Relaxed structures from a DFT study of Se on O's site in PbZrO3 (Pbam)

They can include metastable forms and reference structures, such as a clean host or a free molecule. Learned potentials proposed many of the starting structures, and made any amorphous part.

A periodic cell (O95Pb32SeZr32, charge +5, atomic moments summing to 0.8 μB), relaxed in r2SCAN:
160
Lattice="0 11.8259 -8.2202 0 -11.8259 -8.2202 -11.8314 0 -8.2202" pbc="T T T"
O -8.829 -0.018 -22.465
O -11.772 0.05 -22.253
O -10.477 -1.79 -20.554
O -10.504 4.35 -20.618
Pb -10.648 1.438 -20.393
O -11.789 0.041 -18.861
O -5.916 -0.017 -18.876
O -8.903 0.065 -18.717
Zr -10.242 -1.473 -18.484
Zr -7.426 1.459 -18.507
Zr -10.297 4.441 -18.518
O -11.679 2.854 -18.381
O -8.631 3.157 -18.449
O -5.721 2.766 -18.311
O -11.711 -8.969 -18.248
O -9 -3.036 -18.217
O -6.087 -2.846 -18.247
Pb -4.684 1.567 -16.48
Pb -10.06 7.411 -16.459
O -10.367 -7.027 -16.395
O -7.685 -4.803 -16.443
Pb -10.054 -4.454 -16.385
Pb -7.143 -1.58 -16.406
O -4.681 -1.167 -16.439
O -10.665 -1.074 -16.45
O -1.205 1.122 -16.442
O -7.099 1.237 -16.442
Pb -10.622 1.514 -16.434
Pb -7.57 4.456 -16.448
O -10.024 4.679 -16.438
O -7.695 6.959 -16.434
O -8.935 -2.947 -14.729
O -9.037 8.741 -14.685
O -8.606 -8.747 -14.645
O -6.068 -2.874 -14.642
O -11.576 2.753 -14.562
O -3.159 -3.122 -14.53
O -5.553 2.689 -14.508
O -8.558 3.196 -14.488
O -2.588 3.228 -14.515
Zr -10.079 -7.516 -14.41
Zr -4.517 -7.373 -14.378
Zr -7.371 -4.431 -14.393
Zr -10.277 -1.465 -14.384
Zr -4.38 -1.478 -14.394
Zr -1.461 1.305 -14.363
Zr -7.445 1.456 -14.394
Zr -10.378 4.438 -14.4
Zr -4.566 4.489 -14.376
Zr -7.353 7.422 -14.388
Zr -10.251 10.353 -14.379
O -6.029 -5.979 -14.29
O -8.947 0.111 -14.26
O -9.166 -5.7 -14.193
O -3.042 0.085 -14.23
O -6.04 5.821 -14.243
O -2.799 5.756 -14.231
O -2.986 -5.918 -14.021
O -5.981 -0.073 -14.02
O -8.956 5.971 -13.998
Pb -7.666 4.411 -12.473
Pb -4.097 -4.381 -12.412
Pb -7.057 -1.442 -12.373
Pb -10.645 1.51 -12.426
Pb -4.733 1.539 -12.447
Pb -4.701 -10.299 -12.266
O -7.144 -9.916 -12.347
O -4.657 -7.693 -12.334
Pb -10.051 -4.51 -12.28
O -7.618 -4.136 -12.336
O -1.666 -4.099 -12.32
O -4.623 -1.868 -12.325
O -10.442 -1.808 -12.325
Pb -1.108 -1.552 -12.263
O -7.206 1.829 -12.31
O -1.356 1.778 -12.318
O -10.23 4.077 -12.32
O -4.412 4.085 -12.325
Pb -10.033 7.342 -12.329
O -7.564 7.733 -12.328
O -4.612 9.907 -12.331
Pb -7.095 10.319 -12.285
Pb -7.284 -7.445 -12.167
Pb -4.142 7.475 -12.103
Pb -1.449 4.304 -11.62
O -8.984 -5.806 -10.584
O -5.973 -0.073 -10.607
O -8.951 5.974 -10.597
O -2.956 5.892 -10.531
O -6.082 -6.055 -10.402
O -0.101 -5.998 -10.449
O -3.003 -5.897 -10.421
O -2.887 -0.118 -10.374
Zr -4.492 -7.404 -10.257
Zr -7.362 -4.434 -10.279
Zr -1.399 -4.368 -10.28
Zr -10.261 -1.472 -10.293
Zr -4.407 -1.47 -10.27
O -8.961 0.1 -10.301
Zr -1.556 1.384 -10.271
Zr -7.429 1.454 -10.269
Zr -10.294 4.425 -10.26
Zr -4.492 4.442 -10.316
O -0.077 5.838 -10.314
O -5.928 5.902 -10.321
Zr -7.358 7.39 -10.263
Zr -1.406 7.395 -10.266
Zr -4.397 10.367 -10.269
O -2.849 -8.806 -10.231
O -3.197 8.646 -10.167
O -0.198 -2.734 -10.136
O -0.167 9.004 -10.062
O -3.12 -3.1 -10.006
O -8.992 -3.042 -9.959
O -5.986 -2.971 -9.95
O -2.773 3.063 -10.036
O -5.803 2.885 -9.9
O -8.704 3.089 -9.937
Pb -1.485 -7.299 -9.009
Pb -4.235 -4.439 -8.446
Pb -10.589 1.41 -8.393
Pb -7.314 4.381 -8.361
Pb -7.151 -1.515 -8.255
Pb -1.195 -1.439 -8.258
O -4.357 -7.256 -8.202
O -1.585 -4.74 -8.21
O -10.681 -1.118 -8.219
O -4.745 -1.127 -8.214
O -7.057 1.076 -8.208
O -1.146 1.136 -8.215
Pb -4.678 1.523 -8.226
O -4.155 4.762 -8.208
O -1.775 7.114 -8.205
Pb -4.203 7.394 -8.216
Pb -1.175 10.287 -8.25
Pb -1.771 4.465 -8.125
O -3.18 -3.062 -6.467
O -5.715 2.814 -6.511
O -0.024 -8.777 -6.372
O -0.092 -2.903 -6.382
O -6.107 -2.83 -6.427
O -0.168 9.004 -6.374
O -2.712 3.149 -6.259
Se -1.359 -7.347 -6.208
Zr -1.623 -4.173 -6.223
Zr -4.449 -1.422 -6.16
Zr -7.381 1.402 -6.161
Zr -1.417 7.409 -6.172
Zr -1.541 1.419 -6.149
O -2.971 -0.008 -6.019
O -0.121 5.784 -5.988
O -0.045 -0.058 -5.795
O -5.904 -0.008 -5.738
Pb -1.607 4.412 -4.374
O -1.618 -4.242 -4.148
Pb -1.122 -1.415 -4.051
O -1.268 1.801 -4.125
O -0.002 -0.015 -2.394
O -2.929 -0.059 -2.27
Zr -1.538 1.419 -2.085

A periodic cell (O47Pb16SeZr16, charge +5, atomic moments summing to 0.8 μB), relaxed in r2SCAN with forces of up to 0.15 eV/Å left:
80
Lattice="-5.9157 0 8.2202 5.9157 0 8.2202 0 11.8259 0" pbc="T T T"
O 0.272 2.77 1.804
O -0.185 8.955 1.8
O -0.062 11.802 2.548
Se -0.042 5.803 3.772
Pb 1.183 1.479 3.988
O 1.337 4.306 4.029
O -1.194 7.33 4.018
O -1.323 2.011 4.103
Pb -2.133 4.148 4.084
Pb 2.045 7.662 4.141
O 1.326 9.917 4.108
Pb -1.159 10.352 4.063
O -2.916 5.819 5.693
O -0.026 11.815 5.665
O 2.966 5.948 5.785
O -2.949 11.808 5.934
O 2.954 11.817 5.971
Zr 4.372 1.454 6.11
O -3.175 8.649 6.097
Zr -4.378 10.347 6.104
Zr -1.517 1.41 6.155
O 3.18 3.161 6.182
Zr 1.51 4.444 6.202
Zr -1.543 7.382 6.2
Zr 1.515 10.412 6.171
O -2.774 3.119 6.268
Zr 4.483 7.363 6.253
O 2.781 8.722 6.35
O 0.13 2.92 6.492
O 0.003 5.914 6.47
O -0.142 8.894 6.496
Pb -1.413 4.355 7.946
Pb 1.341 7.521 8.02
Pb -4.703 1.446 8.112
Pb 4.709 10.312 8.137
O -1.187 1.132 8.175
O 4.717 1.178 8.197
Pb 1.223 1.543 8.22
O 1.862 4.632 8.219
O -4.412 4.853 8.208
O 4.476 6.903 8.249
O -1.865 7.112 8.193
O -4.734 10.687 8.186
O 1.156 10.727 8.185
Pb 4.223 4.351 8.336
Pb -1.234 10.276 8.258
Pb -4.237 7.383 8.454
O -0.116 8.877 9.851
O 0.221 2.789 9.977
O -2.647 3.135 10.009
O 2.757 8.784 9.967
Zr -4.204 4.257 10.134
O -3.069 8.853 10.121
Zr 4.391 1.432 10.231
O 3.181 3.1 10.204
Zr 1.382 4.456 10.208
Zr -1.437 7.361 10.23
Zr 4.211 7.531 10.15
Zr -4.404 10.372 10.238
Zr -1.514 1.408 10.253
O -0.064 5.86 10.343
Zr 1.485 10.399 10.265
O -3.127 0.149 10.401
O 2.957 11.815 10.449
O -3.233 6.112 10.452
O 3.069 5.811 10.593
O -0.081 11.753 10.561
Pb 1.157 1.457 12.306
O -1.285 1.836 12.286
O 1.579 4.051 12.294
O -1.577 7.724 12.302
O 1.219 9.972 12.282
Pb -1.194 10.343 12.407
Pb -1.571 4.413 12.53
Pb 1.498 7.345 12.503
O 0 0.004 14.034
O 0.027 5.935 13.996
Zr 1.4 4.435 14.446
O 0.143 2.857 14.527
O -0.206 9.007 14.537

A periodic cell (O47Pb16SeZr16, charge -4), relaxed in r2SCAN:
80
Lattice="-5.9157 0 8.2202 5.9157 0 8.2202 0 11.8259 0" pbc="T T T"
O -0.063 8.987 1.549
O 0.265 2.815 1.866
O 0.121 0.074 2.206
Se -0.013 6.032 2.264
Pb -1.761 10.258 3.93
Pb -1.761 4.551 4.03
Pb 1.182 1.304 4.09
O -1.198 1.749 4.142
O 1.728 3.929 4.14
Pb 1.838 7.435 4.103
O -1.795 7.856 4.118
O 1.477 10.117 4.094
O 2.941 5.905 5.818
O -2.876 5.84 5.949
O -3.076 0.158 6.039
O 0.198 0.181 5.998
O 2.953 0.009 6.147
Zr 1.445 4.392 6.138
O -0.018 5.872 6.054
Zr -1.502 7.477 6.118
Zr 1.469 10.316 6.139
Zr -1.526 1.42 6.169
Zr 4.4 1.419 6.186
Zr 4.484 7.431 6.239
Zr -4.449 10.324 6.236
O 3.177 3.105 6.333
O 2.861 8.791 6.342
O -2.767 3.043 6.413
O -0.012 8.854 6.388
O 0.101 2.916 6.521
O -3.061 8.769 6.513
Pb -1.61 4.506 7.904
Pb 1.521 7.297 7.98
Pb 1.254 1.326 8.056
O -1.15 0.98 8.239
Pb -4.729 1.426 8.237
O 1.783 4.744 8.235
O 3.925 7.02 8.218
O -1.644 7.103 8.244
O -4.079 10.634 8.247
O 1.157 10.647 8.24
O 4.6 1.472 8.252
Pb 4.243 4.498 8.282
O -4.045 4.694 8.251
Pb -4.304 7.457 8.276
Pb -1.411 10.317 8.277
Pb 4.428 10.343 8.391
O -2.771 2.761 9.886
O 0.196 2.801 10.042
O 3.229 3.232 10.235
Zr 4.043 7.892 10.18
O 2.017 8.26 10.155
O -3.222 8.545 10.2
O -0.426 9.167 10.234
Zr -4.447 10.312 10.238
Zr 1.646 10.283 10.236
Zr -1.353 1.395 10.312
Zr 4.407 1.55 10.29
Zr -4.133 4.167 10.274
Zr 1.433 4.406 10.296
Zr -1.437 7.317 10.282
O 2.893 0.212 10.391
O 0.104 5.981 10.407
O -2.666 11.552 10.481
O -2.762 5.731 10.723
O 2.888 5.913 10.806
O 0.151 11.797 10.783
Pb -1.319 10.341 12.096
Pb 1.556 7.222 12.222
O -1.367 1.808 12.348
Pb 1.299 1.334 12.425
O 1.454 4.194 12.384
O -1.511 7.631 12.389
O 1.682 10.058 12.385
Pb -1.653 4.433 12.605
O 0.065 0.033 14.009
Zr 1.441 4.405 14.437
O -0.094 5.802 14.469
O 0.214 2.796 14.628
O -0.006 8.847 14.742

A periodic cell (O95Pb32SeZr32, charge -4), relaxed in r2SCAN:
160
Lattice="0 11.8259 -8.2202 0 -11.8259 -8.2202 -11.8314 0 -8.2202" pbc="T T T"
O -8.735 -0.136 -22.38
O -10.572 -1.874 -20.55
O -9.996 3.981 -20.537
Pb -10.624 1.434 -20.411
O -11.807 0.015 -18.851
O -5.933 -0.025 -18.9
O -8.908 0.028 -18.797
Zr -10.421 -7.328 -18.464
Zr -7.353 -4.397 -18.463
O -9.051 -3.094 -18.489
Zr -7.457 1.429 -18.511
Zr -10.402 4.472 -18.529
Zr -10.344 -1.467 -18.404
O -3.147 0.216 -18.378
O -11.581 2.804 -18.397
O -6.02 -2.837 -18.316
O -11.685 -8.915 -18.241
O -5.736 2.808 -18.213
O -8.68 3.048 -18.175
Pb -4.66 1.443 -16.472
O -10.124 4.74 -16.458
Pb -10.153 7.518 -16.488
O -9.981 -7.112 -16.432
O -7.65 -4.636 -16.427
Pb -7.204 -1.506 -16.415
O -10.018 -1.261 -16.434
O -4.78 -1.103 -16.414
O -7.121 1.037 -16.446
O -1.188 1.219 -16.412
Pb -10.654 1.602 -16.357
Pb -7.706 4.365 -16.438
O -7.668 7.145 -16.435
Pb -10.282 -4.3 -16.277
O -8.54 -8.866 -14.777
O -3.139 -3.07 -14.659
O -8.767 2.993 -14.725
O -11.563 -9.074 -14.572
O -5.797 2.86 -14.646
O -2.763 3.13 -14.554
O -6.155 -2.741 -14.539
O -11.607 2.879 -14.524
O -9.178 8.643 -14.521
Zr -10.112 -7.675 -14.402
Zr -4.473 -7.389 -14.369
Zr -7.322 -4.479 -14.386
O -9.129 -3.216 -14.431
Zr -10.359 -1.43 -14.401
Zr -4.368 -1.445 -14.386
Zr -7.447 1.469 -14.38
Zr -1.489 1.502 -14.368
Zr -4.501 4.438 -14.377
Zr -10.386 4.505 -14.354
Zr -7.37 7.394 -14.396
Zr -10.309 10.377 -14.386
O -2.937 0.017 -14.268
O -5.824 -5.868 -14.242
O -11.72 0.152 -14.188
O -11.824 5.933 -14.235
O -5.885 5.983 -14.249
O -8.75 -0.1 -14.144
O -8.78 5.819 -14.075
O -8.677 -6.06 -13.999
O -0.004 -0.04 -14.017
O -5.869 0.055 -13.984
O -2.962 -5.867 -13.946
O -3.045 5.901 -13.849
Pb -10.015 -4.324 -12.389
Pb -7.118 -1.479 -12.436
Pb -4.356 7.218 -12.399
Pb -7.172 10.352 -12.45
Pb -4.715 -10.447 -12.319
O -7.221 -9.983 -12.335
O -4.321 -7.74 -12.311
Pb -1.798 -7.335 -12.31
Pb -4.133 -4.432 -12.295
O -7.46 -4.124 -12.315
O -1.562 -4.064 -12.321
O -10.509 -1.81 -12.338
O -4.55 -1.785 -12.346
Pb -1.149 -1.468 -12.35
Pb -10.703 1.519 -12.34
Pb -4.747 1.461 -12.346
O -1.333 1.775 -12.318
O -7.258 1.861 -12.329
O -10.176 4.102 -12.303
O -4.476 4.111 -12.309
Pb -7.687 4.513 -12.27
Pb -1.806 4.506 -12.349
Pb -10.029 7.552 -12.258
O -7.536 7.659 -12.335
O -4.242 10.146 -12.321
Pb -7.593 -7.313 -12.221
O -2.981 -5.897 -10.683
O -5.881 0.046 -10.716
O -8.799 -5.971 -10.587
O -8.8 5.852 -10.575
O -2.984 5.931 -10.611
O -0.014 5.923 -10.495
O -5.886 -5.898 -10.387
O -8.82 -0.064 -10.401
O -2.988 0.025 -10.358
O -11.682 0.177 -10.385
Zr -4.475 -7.427 -10.274
O -0.038 -5.89 -10.289
Zr -7.349 -4.419 -10.278
Zr -10.361 -1.466 -10.336
Zr -4.409 -1.461 -10.297
Zr -7.444 1.438 -10.289
Zr -1.545 1.456 -10.28
Zr -4.503 4.427 -10.262
O -5.971 5.87 -10.341
Zr -1.465 7.416 -10.301
Zr -4.381 10.356 -10.263
Zr -1.565 -10.344 -10.243
Zr -1.456 -4.368 -10.238
O -3.191 -3.1 -10.187
O -2.757 -8.681 -10.052
O -6.105 -2.799 -10.074
O -2.818 3.08 -10.117
O -9.05 -3.085 -10.042
O -0.138 -2.854 -9.968
O -5.789 2.843 -9.962
O -8.701 3.042 -10.023
O -0.085 8.906 -9.872
O -3.074 8.82 -9.804
Pb -4.368 -4.516 -8.407
Pb -10.633 1.434 -8.423
Pb -7.598 4.434 -8.392
Pb -7.215 -1.516 -8.25
Pb -1.71 4.294 -8.262
Pb -1.689 -7.293 -8.172
O -4.143 -7.004 -8.209
O -2.006 -4.765 -8.238
O -10.561 -1.193 -8.192
O -4.857 -1.125 -8.249
O -7.047 1.02 -8.22
Pb -4.65 1.471 -8.235
O -1.269 1.687 -8.222
O -4.105 4.712 -8.195
O -1.763 7.025 -8.211
Pb -4.143 7.425 -8.211
Pb -1.228 10.272 -8.229
Pb -1.533 -1.416 -7.956
O -0.057 -2.814 -6.704
O -5.65 2.768 -6.407
O -0.218 9.015 -6.429
O -3.876 -3.549 -6.259
O -6.316 -2.652 -6.281
O -2.672 3.252 -6.263
Zr -1.859 -3.905 -6.249
Zr -4.307 -1.537 -6.238
O -3.074 0.24 -6.206
Zr -7.332 1.387 -6.157
Zr -1.539 1.547 -6.156
Zr -1.43 7.37 -6.164
Se -0.031 -5.785 -5.954
O -5.829 -0.02 -5.71
Pb -1.744 -1.537 -4.271
O -1.79 -3.897 -4.069
O -1.306 1.789 -4.08

A periodic cell (O47Pb16SeZr16, charge -3, atomic moments summing to 0.6 μB), relaxed in r2SCAN with forces of up to 0.32 eV/Å left:
80
Lattice="-5.9157 0 8.2202 5.9157 0 8.2202 0 11.8259 0" pbc="T T T"
O 0.142 2.815 1.664
O -0.346 9.136 1.865
Se 0.054 5.828 2.191
O 0.061 0.064 2.269
Pb 1.613 1.466 3.808
Pb -1.793 4.47 4.043
Pb 1.788 7.274 4.03
Pb -1.181 10.6 4.039
O -1.465 1.662 4.099
O 1.775 3.98 4.104
O -1.755 7.915 4.12
O 1.223 10.046 4.122
O -2.968 5.948 5.798
O 2.922 5.952 5.9
O -0.015 5.901 5.956
O -0.195 11.631 6.024
O 2.972 11.815 5.965
Zr -1.489 1.504 6.121
Zr 1.496 4.388 6.086
Zr -1.425 7.441 6.109
Zr -4.373 10.392 6.148
Zr 1.537 10.413 6.129
O -2.967 0.019 6.161
Zr 4.434 1.511 6.188
Zr -4.468 4.399 6.217
O 0.097 2.895 6.444
O 3.067 3.043 6.447
O -2.813 3.054 6.355
O -3.09 8.774 6.391
O 2.837 8.833 6.447
O -0.055 8.885 6.495
Pb -1.5 4.526 7.963
Pb 1.625 7.435 7.996
Pb -1.235 10.453 8.038
Pb 4.733 10.465 8.05
O 4.304 1.166 8.224
Pb 1.32 1.553 8.181
Pb 4.266 4.442 8.214
O -3.909 4.744 8.218
O 1.704 4.737 8.227
O -1.74 7.069 8.212
Pb -4.202 7.343 8.177
O 1.186 10.774 8.225
O -1.177 1.175 8.254
O 4.021 7.095 8.252
O -4.626 10.519 8.252
Pb -4.463 1.456 8.358
O 2.544 8.787 9.942
O -1.999 3.557 10.12
O -0.293 9.099 10.117
Zr -1.596 1.532 10.25
Zr 4.437 1.541 10.232
O 0.459 2.657 10.163
O 3.243 3.254 10.173
Zr -4.016 3.989 10.201
O -3.259 8.574 10.169
Zr 1.456 4.499 10.261
Zr -1.427 7.41 10.273
Zr 4.181 7.689 10.259
Zr -4.405 10.27 10.27
Zr 1.432 10.464 10.277
O -0.024 5.903 10.401
O 2.866 0.092 10.456
O -2.832 11.571 10.511
O -0.076 0.023 10.726
O -2.854 5.906 10.809
O 2.842 6.01 10.787
Pb 1.213 1.571 12.144
Pb -1.255 10.402 12.238
O -1.363 1.852 12.349
Pb -1.545 4.573 12.272
O 1.379 10.029 12.341
O 1.484 4.121 12.371
O -1.475 7.684 12.379
Pb 1.688 7.392 12.472
O -0.114 11.713 14.169
Zr -1.429 7.418 14.427
O 0.042 5.948 14.472
O 0.086 2.918 14.734
O -0.094 8.927 14.697

A periodic cell (O95Pb32SeZr32, charge -3, atomic moments summing to 0.6 μB), relaxed in r2SCAN with forces of up to 0.11 eV/Å left:
160
Lattice="0 11.8259 -8.2202 0 -11.8259 -8.2202 -11.8314 0 -8.2202" pbc="T T T"
O -11.791 -0.012 -22.425
Pb -10.143 1.473 -20.811
O -10.531 -1.825 -20.53
O -10.049 3.9 -20.522
O -5.899 0.021 -18.886
O -11.812 5.903 -18.72
Zr -10.383 -7.445 -18.473
O -11.817 -5.949 -18.529
Zr -10.275 -1.482 -18.482
Zr -7.439 1.463 -18.497
Zr -10.362 4.397 -18.539
O -8.736 -0.16 -18.447
O -9.057 -3.131 -18.253
O -5.804 2.845 -18.265
O -11.681 -8.987 -18.179
O -6.076 -2.837 -18.214
O -11.737 2.909 -18.101
O -8.769 2.99 -18.04
O -9.836 -7.12 -16.458
Pb -7.163 -1.466 -16.473
Pb -10.599 1.546 -16.457
Pb -10.104 7.419 -16.492
O -7.676 -4.831 -16.435
Pb -10.13 -4.499 -16.412
O -10.634 -1.224 -16.421
O -4.712 -1.069 -16.448
O -7.051 1.089 -16.419
O -1.645 1.14 -16.445
Pb -4.679 1.523 -16.427
Pb -7.679 4.381 -16.438
O -10.06 4.837 -16.44
O -7.723 7.083 -16.424
O -10.589 10.34 -16.443
Pb -10.411 -10.394 -16.255
O -11.768 -8.988 -14.927
O -3.119 -3.054 -14.698
O -11.65 2.853 -14.701
O -8.719 3.049 -14.68
O -9.095 -3.163 -14.573
O -6.084 -2.829 -14.632
O -5.716 2.785 -14.595
O -7.974 -8.311 -14.541
Zr -9.978 -7.888 -14.457
O -0.264 -2.806 -14.51
O -2.718 3.184 -14.483
O -9.176 8.552 -14.524
Zr -7.487 -10.317 -14.434
Zr -7.326 -4.456 -14.384
Zr -10.339 -1.503 -14.379
Zr -4.377 -1.467 -14.392
Zr -7.463 1.445 -14.39
Zr -1.487 1.439 -14.393
Zr -10.403 4.442 -14.385
Zr -4.506 4.474 -14.396
Zr -7.357 7.379 -14.38
Zr -10.286 10.271 -14.392
O -8.854 -0.055 -14.265
O -8.728 11.565 -14.293
Se -11.794 -6.023 -14.181
O -5.919 -5.969 -14.23
O -2.98 0.008 -14.153
O -11.791 5.945 -14.241
O -5.985 5.885 -14.23
O -2.992 -5.866 -14.042
O -5.922 -0.023 -13.999
O -11.796 0.056 -14.018
O -8.849 5.852 -13.955
O -3.133 6.042 -13.982
O -8.773 -5.927 -13.857
Pb -7.477 -7.262 -12.404
Pb -10.021 -4.513 -12.374
Pb -7.079 -1.478 -12.391
Pb -1.125 -1.55 -12.394
Pb -4.745 1.48 -12.372
O -7.259 1.799 -12.355
Pb -1.819 4.344 -12.398
Pb -7.139 10.43 -12.354
O -7.554 -10.097 -12.319
O -4.274 -7.704 -12.331
Pb -1.797 -7.513 -12.27
Pb -4.13 -4.491 -12.307
O -7.375 -4.096 -12.317
O -1.643 -4.075 -12.316
O -4.584 -1.855 -12.332
O -10.497 -1.794 -12.33
Pb -10.676 1.432 -12.297
O -1.316 1.814 -12.343
O -10.268 4.067 -12.327
O -4.367 4.102 -12.326
Pb -7.688 4.45 -12.303
Pb -10.043 7.323 -12.345
O -7.532 7.738 -12.323
O -4.593 9.979 -12.346
Pb -4.242 7.315 -12.239
O -5.951 -0.041 -10.711
O -8.849 5.881 -10.672
O -8.837 -5.946 -10.618
O -3.011 -5.867 -10.617
O -3.023 5.963 -10.6
O -5.854 -5.87 -10.362
O -0.14 -0.171 -10.384
O -8.863 -0.026 -10.397
O -3.023 0.069 -10.399
O -5.943 5.892 -10.419
Zr -4.47 -7.418 -10.25
Zr -7.33 -4.443 -10.282
Zr -10.279 -1.494 -10.294
Zr -4.391 -1.442 -10.295
Zr -7.437 1.447 -10.304
Zr -1.467 1.457 -10.344
Zr -4.478 4.417 -10.284
Zr -7.356 7.422 -10.287
Zr -1.425 7.355 -10.318
Zr -4.385 10.389 -10.303
Zr -1.512 -10.36 -10.208
O -2.781 -8.737 -10.2
Zr -1.417 -4.487 -10.25
O -8.67 3.062 -10.16
O -0.242 9.028 -10.158
O -9.01 -3.089 -10.076
O -5.72 2.782 -10.095
O -3.137 -3.05 -10.04
O -0.138 -2.919 -10.02
O -6.054 -2.847 -9.954
O -2.782 3.078 -10.034
O -3.145 8.774 -9.958
Pb -4.249 -4.44 -8.396
Pb -1.196 -1.423 -8.428
Pb -7.461 4.514 -8.434
Pb -7.179 -1.502 -8.265
Pb -4.618 1.517 -8.264
Pb -1.667 4.288 -8.276
O -4.175 -7.135 -8.213
O -1.863 -4.721 -8.221
O -4.803 -1.016 -8.224
O -7.049 1.153 -8.237
O -1.27 1.175 -8.201
O -4.18 4.682 -8.219
O -1.706 7.092 -8.243
Pb -4.135 7.466 -8.246
Pb -1.213 10.256 -8.196
Pb -1.548 -7.492 -8.081
O -3.317 -2.978 -6.564
O -6.205 -2.754 -6.403
O -0.287 -2.738 -6.36
O -5.516 2.651 -6.265
O -2.671 3.159 -6.34
Zr -1.728 -4.147 -6.19
Zr -4.493 -1.386 -6.164
Zr -1.506 1.455 -6.171
Zr -4.448 4.425 -6.179
Zr -1.44 7.333 -6.16
O -3.08 0.124 -5.949
O -5.985 0.027 -5.698
Pb -4.625 1.471 -4.237
O -1.827 -3.967 -4.1
O -1.267 1.871 -4.114
Pb -1.203 -1.439 -3.991
O -0.003 -0.003 -2.416
O -2.915 -0.044 -2.35

A periodic cell (O47Pb16SeZr16, charge +4), relaxed in r2SCAN with forces of up to 0.18 eV/Å left:
80
Lattice="-5.9157 0 8.2202 5.9157 0 8.2202 0 11.8259 0" pbc="T T T"
O -0.049 8.873 1.833
O 0.039 3.017 1.873
Se -1.196 4.434 2.108
O 0.037 0.038 2.38
O 1.214 4.466 3.998
Pb 1.156 1.388 4.126
O -1.355 1.772 4.109
Pb 1.776 7.385 4.132
O -1.641 7.617 4.089
O 1.354 10.008 4.1
Pb -1.126 10.295 4.268
Pb -1.505 4.301 4.826
O 0.11 0.077 5.754
O 3.081 11.718 5.935
Zr 1.504 4.404 6.028
O -3.058 5.949 5.965
O 2.846 5.999 6.043
Zr 4.383 1.442 6.097
Zr -4.362 10.355 6.132
O -2.759 11.615 6.078
Zr -1.552 1.4 6.188
O 2.969 2.967 6.161
O -0.066 5.914 6.166
Zr -1.438 7.428 6.18
Zr 1.57 10.366 6.176
O 0.017 2.939 6.333
Zr -4.423 4.415 6.273
O -3.2 8.654 6.291
O -0.233 9.081 6.298
O -3.02 2.87 6.353
O 2.763 8.722 6.377
Pb 4.389 4.552 7.553
Pb -4.768 1.408 8.02
Pb 1.738 7.271 7.987
O -1.123 1.114 8.218
O 4.692 1.129 8.203
Pb 1.26 1.533 8.154
O 1.406 4.666 8.191
O -1.693 7.099 8.223
O 4.26 7.117 8.207
Pb -1.253 10.309 8.234
Pb 4.736 10.331 8.155
O -4.728 10.686 8.209
O 1.163 10.722 8.2
Pb -1.084 4.593 8.254
O -4.527 4.781 8.298
Pb -4.151 7.372 8.309
O 0.377 2.74 10.05
O -3.003 8.86 9.986
O 2.835 8.851 9.993
O -2.552 3.169 10.145
O 3.369 3.278 10.06
O -0.143 8.989 10.093
Zr -4.09 4.336 10.244
Zr 4.299 7.624 10.221
Zr 4.415 1.308 10.29
Zr -1.465 1.398 10.264
Zr 1.479 4.487 10.277
O -0.18 5.735 10.335
Zr -1.429 7.447 10.267
Zr -4.345 10.344 10.273
Zr 1.484 10.381 10.258
O 2.826 0.139 10.361
O -3.224 6.147 10.417
O -2.952 0.044 10.454
O 3.066 5.84 10.486
O -0.014 11.794 10.677
Pb 1.249 1.495 12.257
O -1.177 1.876 12.308
O 1.247 4.192 12.342
Pb -1.161 4.364 12.302
O -1.723 7.672 12.313
O 1.363 10.012 12.32
Pb -1.191 10.314 12.296
Pb 1.798 7.402 12.55
O 0.187 0.172 14.139
O -0.099 5.884 14.229
Zr -1.418 7.47 14.363
O -0.216 9.091 14.513
O -0.031 2.985 14.662
